First-principles data

We ran AM05 on K2NiF4-type Rb2MgF4 (I4/mmm) (+2% uniaxial strain along [100]) and found that its mean atomic volume is 16.7 Å3/atom.
When Cu$_2$MnSiSe$_4$ (I$\bar{4}$2m, tetragonal) (+1.6% (001) biaxial strain) is calculated with r²SCAN, the mean atomic volume is 21.9 Å3/atom.
When lithium strontium arsenide (Li$_4$SrAs$_2$) (R$\bar{3}$m, rhombohedral) is calculated with r2SCAN+SOC, the mean atomic volume is 19.2 Å3/atom.
When vacancy-ordered double perovskite Cs2PbCl6 (Fm-3m) is calculated with HSE, the mean atomic volume is 34.3 Å3/atom. As measured, it has a volume of 31.39 Å³/atom (diffraction).